Simulation summary

r2SCAN meta-GGA predicts that SrAg2Au4 (I4/mmm) has a calculated E_g of 0.0 eV.
r²SCAN+U predicts that V_O⁰ in Lu₂Mn₃Sb₃O₁₄ (C2/m) (in the oxygen-rich limit) has a formation energy of 2.7 eV.
Experimentally, Cr2SiO4 (Fddd) has a bulk modulus of 95 GPa. HSE06 hybrid DFT predicts that Cr2SiO4 (Fddd) has a B (HSE06) of 104 GPa, a G_HSE06 of 64 GPa and an E (HSE06) of 159 GPa.
HSEsol gives Ba4Ga6O13 (Iba2) a net spin moment of 0.0 μB/atom.
As measured, ZrB (NaCl type, Fm-3m) has a density of 6.5 g/cm³. r2SCAN meta-GGA predicts that rock-salt ZrB (Fm-3m) (no spin) has a D_calc of 5.72 g/cm3, a crystal binding energy relative to isolated atoms of 6.37 eV atom⁻¹ and a density of states at the Fermi level of 0.551 per eV per atom.
r2SCAN meta-GGA gives Cu₁₆Fe₈Si₇PSe₃₂ (C2) (remark: the magnetic order is undecided) a net spin moment of 0.0 μB/atom.
r2SCAN meta-GGA predicts that Cu₂MnTe₃ (P2₁/m) has a D_calc of 6.35 g/cm3, a formation energy with respect to competing phases of 18 meV per atom, a crystal binding energy relative to isolated atoms of 3.22 eV atom⁻¹ and a density of states at the Fermi level of 0.39 per eV per atom.
HSE06, as a correction to r²SCAN+rVV10 gives the (0001) facet of magnesium triflate (MgC₂S₂O₆F₆) (R3̄) an IP (HSE06) of 9.23 eV and a depth of the HSE06 conduction band edge below the vacuum level at the most stable surface of 0.30 eV.
r2SCAN meta-GGA predicts that W3Cr (Fm-3m) has a bulk modulus B_0 of 295 GPa.
r2SCAN meta-GGA gives MgZn₄O₅ (Cmc2₁) a D_calc of 5.13 g/cm3, a formation energy with respect to competing phases of 20 meV per atom and a crystal binding energy relative to isolated atoms of 4.04 eV atom⁻¹.
r2SCAN meta-GGA predicts that TaMn2Pt9 (P4/mmm) has a G of 97 GPa and a Young's modulus of 257 GPa.
r²SCANh gives PbZn₁₅Ti₁₆O₄₈ (R3) a cell volume per atom of 10 Å³ per atom.
In experiments on MnMoO4 (C2/m), the density is 4.05 g/cm³ (monoclinic, 298 K). r²SCAN+U gives alpha-MnMoO4 (C2/m) a D_calc of 4.14 g/cm3 and a formation energy with respect to competing phases of 18 meV per atom.
HSE06 hybrid DFT gives Na₂BaSi₄ (Ima2) a calculated E_g of 1.6 eV.
r2SCAN meta-GGA gives NiSi₃P₄ (I4̄2m) a D_calc of 3.20 g/cm3, a formation energy with respect to competing phases of -14 meV per atom and a crystal binding energy relative to isolated atoms of 4.32 eV atom⁻¹.
As measured, CrTi2O5 (C2/c) has a volume of 10.37 Å³/atom (diffraction). r²SCAN+U+rVV10 predicts that CrTi2O5 (P-1) has a cell volume per atom of 10 Å³ per atom.
HSE06 hybrid DFT predicts that ErZnAsO (P4/nmm) has a D_calc of 7.93 g/cm3 and a formation energy with respect to competing phases of -3 meV per atom.
r2SCAN meta-GGA gives FePt₄ (I4/m) an E_f of -0.2 eV atom⁻¹.
r2SCAN meta-GGA predicts that the (110) facet of C15 LaMg₂ has a surface energy of 0.9 J m-2.
r2SCAN meta-GGA predicts that Fe₇Ni₅ (Cmmm) has an E_f of -0.1 eV atom⁻¹.
the study of a defect (r²SCAN+rVV10, against HSE06's band edges) gives Agᵢ in Bi₃SbTe₆ (R3̄m) a defect formation energy E_f (E_F at midgap, most favorable chemical potentials) of 0.40 eV and an interstitial formation energy at mid-gap (elemental reference) of 0.40 eV.
r2SCAN meta-GGA gives the (121) facet of Er₂CuGe₄O₁₂ (P1̄) a surface energy of 1.0 J m-2.
RPBE predicts that the (010) facet of CuBeGaSe₃ (Cm) (remark: on (010), nearest to Ga and Se) has a dissociative adsorption barrier of gas-phase H₂ (RPBE) of 0.93 eV, a H₂ dissociation TS energy (RPBE) of 0.93 eV and a DFT-RPBE energy of side-by-side H₂ dissociation products of 0.44 eV.
HSE06 hybrid DFT gives Mg2Ti3O8 (P63mc) a calculated E_g of 4.4 eV.
r2SCAN meta-GGA gives RhPt₇ (Fm3̄m) a cell volume per atom of 15 Å³ per atom.
HSE06 hybrid DFT gives Ba₁₅Ti₂₄SnO₆₄ (Cm) a calculated E_g of 3.1 eV.
HSEsol predicts that Rb₁₆K₇NaRh₈Cl₄₈ (P3̄m1) has a net spin moment of 0.0 μB/atom.
r2SCAN meta-GGA gives Nd₂MnRhO₆ (P2₁/c) a D_calc of 7.51 g/cm3 and a formation energy with respect to competing phases of 17 meV per atom.
r²SCAN+rVV10 predicts that Zr₄CN₃ (R3̄m) has a G of 170 GPa and a Young's modulus of 417 GPa.
r²SCANh predicts that tetragonal barium molybdate has a net spin moment of 0.0 μB/atom.
r2SCAN meta-GGA gives the (110) facet of SrLaGa₃O₇ (Cmm2) a surface energy of 1.5 J m-2.
r²SCAN+rVV10 gives Zn₂Ge₂SbP₃ (C2) a calculated E_g of 1.0 eV.